DFT results

tetragonal GaGe2Sb (I-42d, #122)
functional: r2SCAN meta-GGA
E_f: -0.01 eV/atom

MgZn2O3 (P3m1), at 20 GPa
functional: r2SCAN meta-GGA
unit cell dimension a: 3.114 Å
length of lattice vector c: 7.578 Å
mass per unit volume: 5.300 g cm⁻³
average nearest-neighbor distance: 1.899 Å
d_min(O–first shell): 1.888 Å
longest O bond length in the first coordination shell: 1.910 Å

monoclinic CoK2F2Br2 (C2/m, #12)
functional: HSE06 hybrid DFT
d_min(F–first shell): 1.923 Å
longest F bond length in the first coordination shell: 1.923 Å

hexagonal Mg2Ge (magnesium germanide) (P-62m, #189)
functional: r2SCAN meta-GGA
E_f: -0.25 eV/atom
experiment: Mg2Ge (Fm-3m): formation enthalpy = -103 kJ/mol, or -0.355 eV/atom (least negative of the published measurements)

monoclinic ordered CaOBr0.25Cl0.75 (Cm, #8)
functional: HSE06+D3(BJ)
average volume per atom: 19.3 Å3/atom

trigonal NaBaLaBr6 (sodium barium lanthanum bromide) (P3, #143)
functional: DFT (PBEsol)
calculated minimum vertical band gap: 3.163 eV

monoclinic Sr4BaN2Te2 (C2/m, #12)
functional: r2SCAN+D3(BJ)
remark: doubtful
ε(0): 17.6

Mg5Se2Te3 (I-4m2), -1.6% uniaxial strain along [001]
functional: r2SCAN meta-GGA
unit cell dimension a: 4.472 Å
length of lattice vector c: 30.48 Å
mass per unit volume: 3.608 g cm⁻³
average nearest-neighbor distance: 2.691 Å
d_min(Se–first shell): 2.602 Å
longest Se bond length in the first coordination shell: 2.611 Å